Simulation summary

At the HSE06+BSE level, FrBe2BO3F2 (space group R32, No. 155) (biaxially strained by -1% in the (0001) plane) shows an exciton binding energy (lowest direct state) of 0.895 eV and a BSE refractive index at 589 nm of 1.593.

According to MACE-MPA-0 (machine-learned potential), TiAgB (space group Cmcm) (+2.4% biaxial strain in the (100) plane) has a volume per atom of 13.3 Å^3/atom.

According to PET-OMAD-S (machine-learned potential), K4Na3LiS2Se2 (space group Fmm2) has a bulk modulus B0 of 23 GPa.

At the HSE level, WMoRuCu (space group Pmm2) shows a lowest zone-centre optic mode frequency (negative when imaginary) of 89.53 cm-1.

At the PET-OMAD-S (machine-learned potential) level, Ti4C2AsP (space group P-6m2, No. 187) (remark: without LO-TO splitting) shows a highest phonon wavenumber at q = 0 (without LO–TO splitting) of 597 cm-1.

According to DFT-LDA, MgCaS2 (space group R-3m) has a volume per atom of 19.2 Å^3/atom.

According to MACE-MPA-0 (machine-learned potential), Ba2OsBiO6 (space group R-3, No. 148) (+1.5% axial strain along [1-100] at fixed cross-section) (remark: not the ground state; without LO-TO splitting) has a highest phonon wavenumber at q = 0 (without LO–TO splitting) of 648 cm-1.

At the GGA-PBEsol level, Sc2GaN3 (space group I4/mmm, No. 139) (biaxially strained by +1% in the (001) plane) shows an energy difference ΔE with respect to the unstrained lattice of 2.277 meV per atom and a direction-averaged in-plane stress σip (positive for tension) of 3.608 GPa.

According to GGA-PBEsol, BeZn5SSe5 (space group Pm, No. 6) (under 1 GPa) (remark: without LO-TO splitting) has a highest phonon wavenumber at q = 0 (without LO–TO splitting) of 488 cm-1.

According to DFT-LDA, SnTe (space group Pnma, No. 62) ((100) plane strained biaxially by -3%, remaining dimensions unchanged) has a theoretical E_gap of 0.00 eV. Experiment gives unstrained SnTe (Fm-3m) a band gap of 0.2 eV.

According to GW (G₀W₀@r²SCAN), SiC (space group Pmm2, No. 25) has a theoretical direct band gap of 1.415 eV. In experiments on SiC (3C, F-43m), the smallest direct gap is 5.8 eV (X5v-X1c critical point transition, assigned with band calculation, reflectivity).

According to HSE06+D3, orthorhombic Sb2Se3 (biaxially strained by -3% in the (100) plane) (remark: without LO-TO splitting) has a highest phonon wavenumber at q = 0 (without LO–TO splitting) of 243 cm-1. In experiments on unstrained Sb2Se3 (orthorhombic Pbnm, Pnma), the highest zone-centre phonon is 213.3 cm⁻¹ (single crystal, Raman spectroscopy).